monoclinic CuAlCl₄ [Pc] by HSE06 -> calculated E_g^dir 4.68 eV [expt.: CuAlCl4 (P-42c): optical gap 4.3 eV (powder, diffuse reflectance edge)]
Rb2CuFeCl6 [Fm-3m] by r²SCAN+rVV10 -> calculated E_g^dir 0.39 eV
monoclinic Hg₂AuTe₂F [P2₁] by HSE06 -> calculated E_g^dir 1.92 eV
monoclinic ThSe₃ [P2₁/m] by HSE06 -> calculated E_g^dir 2.11 eV
HT-CuCN by HSE06 -> calculated E_g^dir 4.07 eV
K2BaMo2O8 [R-3m] by HSE06 -> calculated E_g^dir 6.13 eV
RbBrCl2 [P4/mmm] by HSE06 -> calculated E_g^dir 3.06 eV
tetragonal Cs₂AuInCl₆ [I4/mmm] by HSE06 -> calculated E_g^dir 2.46 eV
Cs2HgZnCl6 [Fm-3m] by HSE06 -> calculated E_g^dir 1.63 eV
MoOCl3 [P21/c] by r²SCAN+rVV10 -> calculated E_g^dir 1.55 eV
tetragonal NaTlCdTe₂ [I4̄m2] by HSE06 -> calculated E_g^dir 1.95 eV
Cs2KFeF6 [Fm-3m] by r²SCAN+U -> calculated E_g^dir 4.90 eV